C₂₂H₁₂N₂O₂S (P1̄), external pressure of 3 GPa / rVV10 / volume: 8.7 Å³ per atom [measured: C22H12N2O2S (P-1) at ambient pressure: volume 10.21 Å³/atom (173 K, diffraction)]
BeGeNa₂P₂ (P3m1) / SCAN / volume: 19.5 Å³ per atom
Bi₂GaS₆Sb (R3m) / r2SCAN+D3(BJ) / volume: 23.7 Å³ per atom
Co₃FePd (P1̄), ordered P1̄ structure with 62% unlike-atom pairs / EAM (force field) / volume: 12.1 Å³ per atom
Au₄LaSn (F4̄3m) / PBEsol / volume: 20.8 Å³ per atom
CaO₆Y₂Zr (R3) / PBEsol / volume: 13.8 Å³ per atom
Ca2PdPtAu2Al4 (Amm2) / HSE06 / volume: 19.8 Å³ per atom
ordered Hf₀.₇₅Zr₀.₂₅SSe (P3̄m1) / rev-vdW-DF2 / volume: 23.5 Å³ per atom
GeO₅PbTi (C2/c) / HSE06 / volume: 13.0 Å³ per atom
Mg2ScNbO6 (Fm-3m) / r2SCAN / volume: 12.5 Å³ per atom
AlAs₃In₂ (Imm2) / AM05 / volume: 26.7 Å³ per atom
C₇H₆ClNO₂ (P1̄), external pressure of 6 GPa / HSE06+D3 / volume: 8.4 Å³ per atom [measured: C7H6ClNO2 (P-1) at ambient pressure: volume 10.99 Å³/atom (293 K, diffraction)]
BaCd4GeSi2 (P4/mmm) / SevenNet-0 (machine-learned potential) / volume: 24.1 Å³ per atom
reidite (O₄SiZr) / rigid-ion Morse (force field) / volume: 9.9 Å³ per atom [measured: volume 9.81 Å³/atom (diffraction)]
Sn2Pt2S3Se5 (Pm) / rev-vdW-DF2 / volume: 22.4 Å³ per atom
BaCu₃Si (P4/nmm) / HSE06 / volume: 19.5 Å³ per atom
CuBiO2 (P21/m), -1.5% biaxial strain in the (001) plane / PBEsol / volume: 15.7 Å³ per atom
BeMgMn₂Te₄ (Cm), under uniaxial strain of +1.5% in the [010] direction / SevenNet-l3i5 (machine-learned potential) / volume: 30.5 Å³ per atom
LaO₃Y (R3̄) / PET-MAD-S 1.6 (machine-learned potential) / volume: 16.0 Å³ per atom
In₇Te (Fm3̄m), under uniaxial strain of -0.8% in the [111] direction / HSE06 / volume: 28.1 Å³ per atom
Al₅InP₃Sb₃ (P3m1), -1.6% biaxial strain parallel to (0001) / PBEsol / volume: 24.8 Å³ per atom
AuCdSr₂Zn₄ (Pm) / r2SCAN / volume: 22.1 Å³ per atom
Al₂Fe₂Y (I4/mmm), magnetic ordering: ferromagnetic / PBEsol / volume: 15.9 Å³ per atom
CGa₂GeTi₄ (P3̄m1) / PBEsol / volume: 14.7 Å³ per atom
CsTcF6 (R-3m), +1.5% biaxial strain in the (0001) plane / PET-OMat-S (machine-learned potential) / volume: 20.5 Å³ per atom
GePd₃ (Fm3̄m) / r2SCAN / volume: 14.8 Å³ per atom
Hf2TiVO8 (Pmm2), +0.8% uniaxial strain along [010] / PET-OMat-S (machine-learned potential) / volume: 13.0 Å³ per atom
C2As2F12N2Te4 (P21/c), at 2 GPa / r2SCAN+D4 / volume: 16.8 Å³ per atom
GePt₂SiSr (I4mm) / HSE06 / volume: 19.2 Å³ per atom
GeNbTa (P4/nmm) / PBEsol / volume: 16.9 Å³ per atom
F₆GaK₂Li (Fm3̄m), external pressure of 2.5 GPa / PET-OMAD-S+D3(BJ) (machine-learned potential) / volume: 11.7 Å³ per atom
Si2CN4 (Aea2), -1.5% biaxial strain in the (010) plane / HSE06 / volume: 12.9 Å³ per atom